With TM, we obtain for rock-salt gallium phosphide [#225] an average volume per atom of 16 Å3/atom. When GaP (F-43m) is measured, the volume is 20.24 Å³/atom (diffraction).
Calculations on Zr2NbCo2 [#71] ((001) biaxial strain, ε = +1.2%) with r²SCAN yield a distance from Co to its farthest first-shell neighbor of 2.514 Å and a perpendicular strain ε⊥ along the (001) normal of -1.156 %.
Calculations on CaAg2SiTe4 [I-42m] with r²SCAN yield a calculated minimum direct energy gap of 1.615 eV.
With DFT-LDA, we obtain for NaLiPd3O4 [Imm2] a calculated Eg of 0.3 eV.
With bond-order (force field), we obtain for zinc-blende cadmium selenide [#216] ((110) biaxial strain, ε = -2%) a strain energy of 6.267 meV per atom and a mean in-plane normal stress in the tension-positive convention of -1.872 GPa.
With optB86b-vdW, we obtain for Pt7Ni2 [#162] (remark: doubtful: it includes the strain energy of another functional's geometry) a ΔEf of 0.0 eV/atom.
Calculations on NaCa2PO [#123] with MACE-MPA-0+D3(BJ) (machine-learned potential) yield a Voigt–Reuss–Hill shear modulus of 43.90 GPa, a Young's modulus (Voigt–Reuss–Hill average) of 107.3 GPa, an elastic stiffness coefficient c11 of 133.9 GPa, an elastic stiffness coefficient c12 of 40.75 GPa, an elastic stiffness coefficient c13 of 23.04 GPa and an elastic stiffness coefficient c33 of 137.4 GPa.
With MACE-MPA-0 (machine-learned potential), we obtain for Ta3Ir2NiZnAl2 [#38] an average volume per atom of 15 Å3/atom.
Calculations on Ga2PbBr6 [#146] with rVV10 yield an elastic stiffness coefficient c13 of 6.54 GPa, an elastic stiffness coefficient c33 of 22.86 GPa, an elastic stiffness coefficient c44 of 5.25 GPa and a VRH Poisson's ratio of 0.300.
Calculations on barium pyrovanadate [#12] with r²SCAN yield a mh* (harmonic average over directions) of 2.862 m_e.
Calculations on Zr2SiGeO8 [I-4m2] with HSE yield a calculated Eg of 6.5 eV.
With GGA-PBEsol, we obtain for CoPd5 [#65] a near-Fermi-level density of states (DOS, window half-width ≈ 0.2 eV) of 1.417 states/eV per atom, a spin polarisation near the Fermi level of -53.22 %, a Voigt–Reuss–Hill shear modulus of 76.12 GPa, a Young's modulus (Voigt–Reuss–Hill average) of 203.2 GPa, a highest spin magnetic moment among all atomic sites of 2.150 μ_B and a VRH Poisson's ratio of 0.335.
Calculations on K2NbO3F [I4mm] with r²SCAN+D3(BJ)-ATM yield a mean high-frequency relative permittivity of 3.451, a polarization-averaged long-wavelength refractive index of 1.858 and a birefringence Δn (ne − no) of -0.314.
Calculations on Cd3Au3Ag2 [C2/m] with HSE12s yield a calculated Eg of 0.0 eV.
Calculations on InGaSeTe [P3m1] with DD-r²SCANH+SOC yield a calculated Eg of 1.0 eV.
With GGA-PBEsol, we obtain for PbMg4SeTe4 [#139] (pressure: 2 GPa) a calculated minimum direct energy gap of 0.794 eV.
Calculations on TaAu [#67] with MACE-MPA-0 (machine-learned potential) yield a lowest zone-center optical phonon frequency (negative if imaginary) of 27.79 cm-1.
With PBE0, we obtain for ordered Na0.5Li0.5AuF4 [#12] ((001) biaxial strain, ε = +2.4%) a calculated Eg of 5.3 eV.
Calculations on Pt7In [#225] with LDA (VWN) (remark: doubtful) yield a near-Fermi-level density of states (DOS, window half-width ≈ 0.2 eV) of 1.133 states/eV per atom.
With GGA-PBEsol, we obtain for RuCo2Ni2 [#166] (biaxially strained by +1.6% in the (0001) plane, cell otherwise fixed) a lowest zone-center optical phonon frequency (negative if imaginary) of 85.43 cm-1.
With DFT-LDA, we obtain for Pb3Sn3S4Se2 [P3m1] an average volume per atom of 25 Å3/atom.
Calculations on LiCuAl2Se4 [I-4] with rev-vdW-DF2 yield a ΔEf of -0.9 eV/atom.
With HSE, we obtain for LaCo2As2 [#69] a total magnetic moment per atom of 0.8 Bohr magnetons per atom. In the lab, LaCo2As2 (I4/mmm) shows a net moment of 0.176 μB/atom (with 1.98 Co atoms per formula unit, at 10 K, from the magnetisation in a field, on a polycrystal).
With DSH, we obtain for ordered Sr0.5Ca0.5O [#123] (pressure: 6 GPa) a calculated Eg of 6.4 eV.